Calculated properties

Calculations on ZrPt3S3Se5 [Pm] with r2SCAN+D3(BJ) yield a lowest zone-center optical phonon frequency (negative if imaginary) of 21.83 cm⁻¹.
Calculations on Cu2In intermetallic [Cmcm] (+1.5% biaxial strain in the (001) plane, other dimensions held) with PBEsol yield a lowest zone-center optical phonon frequency (negative if imaginary) of 71.29 cm⁻¹.
With PET-OMat-S (machine-learned potential), we obtain for the strontium gold phosphide Sr2AuP [Fm-3m] a lowest zone-center optical phonon frequency (negative if imaginary) of 70.32 cm⁻¹, a lattice thermal conductivity (κxx + κyy + κzz)/3 at 300 K of 1.216 W/(m K) and an average lattice thermal conductivity of the isotopically pure crystal at 300 K of 1.217 W/(m K).
Calculations on the strontium lanthanum oxide Sr3La2O6 [I4/mmm] with PBEsol yield a cell volume per atom of 18.9 Å³/atom.
Calculations on K2OsO2Br3Cl [Fmm2] with r2SCAN yield a cell volume per atom of 26.5 Å³/atom.
With r2SCAN, we obtain for W2RuPt intermetallic [P4/mmm] a formation enthalpy of -0.16 eV/atom.
Calculations on the rubidium potassium indium iodide Rb2KInI4 [P2/m] with PET-OMat-S (machine-learned potential) yield a formation enthalpy of -1.35 eV/atom.
With N12, we obtain for Ti2AlRh [P4/mmm] a c13 of 124.8 GPa, a c33 of 185.9 GPa, a c44 of 88.52 GPa and a Voigt-Reuss-Hill Poisson ratio ν_VRH of 0.378.
With PET-OMat-S (machine-learned potential), we obtain for ordered InP0.4As0.6 [I-4m2] (remark: without LO-TO splitting) a highest optical phonon frequency at Γ of 295 cm⁻¹.
With PET-OMAD-S (machine-learned potential), we obtain for NiAs-type NiS (remark: without LO-TO splitting) a highest optical phonon frequency at Γ of 285 cm⁻¹. In the lab, NiS (R3m) shows a highest zone-centre phonon of 370 cm⁻¹ (Raman).
Calculations on CaHe2HfF6 [Fm-3m] with r2SCAN yield a formation enthalpy of -3.31 eV/atom.
Calculations on the francium potassium yttrium chloride Fr2KYCl6 [Fm-3m] with r2SCAN yield a cell volume per atom of 35.4 Å³/atom.